Calculated properties

formula	space group	system	experiment	method	result
CuGaAl	P4/nmm	-	-	DFT-r2SCAN	resistivity at 300 K 6 μΩ cm
ZnMg3Ge2O8	R-3m, #166	-	-	DFT-r2SCAN	lowest optical phonon at the zone centre (negative if imaginary) 146.4 cm⁻¹; mean lattice thermal conductivity at 300 K 18.91 W/(m K); lattice thermal conductivity across the c axis at 300 K 19.17 W/(m K); lattice thermal conductivity along the c axis at 300 K 18.41 W/(m K); mean lattice thermal conductivity at 300 K with a single isotope of each element 19.51 W/(m K)
TiAg2Cs2Te4	C222, #21	-	-	DFT (LDA)	mean electron mass 0.76 electron masses
In4GaAlNP5	Cm	-	-	DFT-r2SCAN	mean distance from In to its nearest neighbour 2.350 Å; mean distance from Ga to its nearest neighbour 2.245 Å
PtPd	C2/m, #12	-	-	WC	density of states within about 0.2 eV of the Fermi level 1.951 states/eV per atom; mean Fermi velocity 2.893 10⁵ m/s
Ca2Y4SO7	R3m	-	-	DFT-PBEsol	bulk modulus 103 GPa
HfCa2OS3	Immm, #71	-	-	DFT-HSE06	density 4.183 g/cm³; mean distance to the nearest neighbour 2.434 Å; lattice constant a 3.999 Å; lattice constant b 4.911 Å; lattice constant c 14.99 Å; mean distance from the Ca site to its 9 nearest neighbours 3.114 Å
Sc2HfPt3	Immm	-	-	DFT-r2SCAN	density of states within about 0.2 eV of the Fermi level 0.503 states/eV per atom
6H-SiC	P63mc	+1% biaxial strain in the (10-10) plane	unstrained SiC (6H, P63mc): density 3.21 g/cm³; unstrained SiC (α, hexagonal, P63mc): a = 3.073, c = 15.08 Å	DFT-r2SCAN	lattice constant c 15.26 Å; density 3.168 g/cm³; mean distance to the nearest neighbour 1.888 Å; shortest distance from Si to its first shell of neighbours 1.888 Å; longest distance from Si to its first shell of neighbours 1.910 Å; strain normal to the (10-10) plane -0.299 %
Al4RhSrSi2	P4/mmm, #123	-	-	PET-OMAD-S (machine-learned potential)	elastic constant C44 60.64 GPa; Poisson's ratio (Hill average) 0.252; longitudinal speed of sound in a polycrystal 6.064 km/s; transverse speed of sound in a polycrystal 3.492 km/s; elastic Debye temperature 439.3 K
Bi2GeO5	Cmc21	-	volume 14.46 Å³/atom (diffraction)	DFT-r2SCAN	volume 15 Å³ per atom
chalcopyrite GaCuS2	I-42d, #122	-	volume 18.72 Å³/atom (diffraction)	DFT-r2SCAN	volume 19 Å³ per atom